Task: estimate the PBEsol, with the gap widened to HSE06's result for ZrPtSn [F-43m] (carriers: holes).
Answer: high-frequency dielectric constant with the band gap corrected to the HSE06 value 15.9 and static dielectric constant ε0 with a scissor correction to the HSE06 gap 19.9

Q: What does r2SCAN meta-GGA give for LaBiO₄ [C2/c, monoclinic]?
A: The κL along the highest-κ direction at 300 K (r2SCAN, BTE) is 5.42 W m-1 K-1.

Q: What does HSE06 hybrid DFT give for Li₆Mg₂SnSe₆ [R3̄, rhombohedral] (carriers: holes)?
A: The HSE06 hole effective mass along the lightest direction is 0.94 m0, the largest principal hole effective mass (HSE06) is 1.75 m0, the assured hole density-of-states effective mass (HSE06) is 4.09 m0, the Nv*K* for holes (HSE06) is 7.1, the assured HSE06 complexity factor for holes is 7.1 and the minimum vertical separation between the two highest valence bands near the VBM (HSE06) is 0.71 eV.

Q: What does r2SCAN+rVV10 give for the (011) surface plane of ThCu₅Sn [Pnma, orthorhombic]?
A: The WF is 4.05 eV.

Q: What does r2SCAN meta-GGA give for V₃SiC₂ [P6₃/mmc, hexagonal]?
A: The r2SCAN resistivity of a square wire of width 8 nm at 300 K, including any spin-orbit correction is 39.0 μΩ-cm, the Drude relaxation time at 300 K (r2SCAN, with any spin-orbit correction) is 6.5 fs, the r2SCAN Ziman electron-phonon resistivity at 77 K, SOC-corrected where applicable is 3.46 μΩ-cm, the plasma energy ħω_p calculated with r2SCAN, including any SOC shift is 4.31 eV, the phonon-limited TCR at 300 K (r2SCAN, including any SOC correction) is 0.436 % per K and the resistivity along the most resistive direction divided by that along the least resistive (r²SCAN, any spin-orbit correction included) is 3.26.

Task: estimate the HSE06 hybrid DFT result for Cu₂CdP₈ [P1, triclinic].
Answer: calculated minimum vertical gap between the valence and conduction bands 1.47 eV

Q: What does r2SCAN meta-GGA give for ZnAl2SnN4 [I-42m]?
A: The formation enthalpy is -0.83 eV/atom.

Task: estimate the r2SCAN meta-GGA result for PbSnSe4 [P4122].
Answer: net magnetic moment μ 0.00 μB per atom

Q: What does r2SCAN meta-GGA give for the (310) surface plane of Ru₂SiS₄ [Fd3̄m, cubic]?
A: The WF is 5.20 eV.

Task: estimate the r2SCAN+rVV10 result for the (201) surface of K2ZnV2O7 [P-421m].
Answer: surface energy γ 0.61 J/m²

In the lab, Sb2S3 (Pnma) shows a thermal conductivity of 1.3 W/(m K) (300 K).
Q: What does Boltzmann equation in r2SCAN+rVV10 give for stibnite (Sb₂S₃)?
A: The ratio of coherence conductivity κc to total lattice thermal conductivity κL at 300 K (BTE with the r2SCAN functional) is 20.00 %, the anisotropy factor κ_lat(max)/κ_lat(min) at T = 300 K from the BTE with the r2SCAN meta-GGA is 4.68, the lowest directional κL at 300 K (r2SCAN, phonon BTE) is 0.56 W m-1 K-1, the ⟨Γ/ω⟩ (phonon BTE, r2SCAN, 300 K) is 6.00 % and the direction-averaged lattice contribution to the thermal conductivity at 300 K from Boltzmann transport theory at the r2SCAN level is 1.35 W m-1 K-1.

Q: What does r2SCAN meta-GGA give for KPbSb [Pnma]?
A: The formation enthalpy is -0.40 eV/atom.

Task: estimate the r2SCAN meta-GGA result for Mg₃In₂B₂ [R3̄m, rhombohedral].
Answer: shear modulus μ 32 GPa and modulus of elasticity 85 GPa

Q: What does HSE06+D3 give for Cs₃AgZnGaSb₃ [P6̄2c, hexagonal]?
A: The calculated minimum vertical gap between the valence and conduction bands is 1.05 eV, the theoretical density is 5.31 g/cm³ and the decomposition energy (negative if stable) is 13 meV per atom.

Q: What does r2SCAN+rVV10 give for Hg₂Sn₁₇ [Fd3̄m, cubic]?
A: The shear modulus μ is 23 GPa and the modulus of elasticity is 58 GPa.

Task: estimate the HSE06 hybrid DFT result for Te4S [C2].
Answer: calculated Eg 1.06 eV

Q: What does r2SCAN meta-GGA give for the (011̄8) surface plane of Cs₄Dy₃BiSe₂S₆ [R3̄m, rhombohedral]?
A: The surface energy γ is 0.66 J/m².

Task: estimate the r2SCAN meta-GGA result for RbKBaCu [P3̄m1, trigonal].
Answer: formation enthalpy 0.00 eV/atom

Task: estimate the r2SCAN meta-GGA result for the (01-15) surface of NaY2RuIrH12 [R3m] (remark: may be polar).
Answer: surface energy γ 0.79 J/m²

Task: estimate the DFT-LDA result for the (112) surface plane of LiMg₂SbP [Cmcm, orthorhombic].
Answer: surface energy γ 0.56 J/m²

When Sr2Fe2O5 (Ima2) is measured, the band gap is 2.0 eV (film, optical transmission edge).
Task: estimate the HSE06 hybrid DFT result for Sr2Fe2O5 [Pbam].
Answer: calculated minimum vertical gap between the valence and conduction bands 3.81 eV

Q: What does HSE06 hybrid DFT give for Li₃Nb₅O₁₄ [R3, rhombohedral]?
A: The formation enthalpy is -2.66 eV/atom.

Task: estimate the r2SCAN meta-GGA result for Fe₂CoNi [P2/m, monoclinic].
Answer: shear modulus μ 92 GPa and modulus of elasticity 239 GPa

Task: estimate the HSE06 hybrid DFT result for elpasolite Cs₂NaBiF₆ [Fm3̄m, cubic].
Answer: calculated Eg 6.46 eV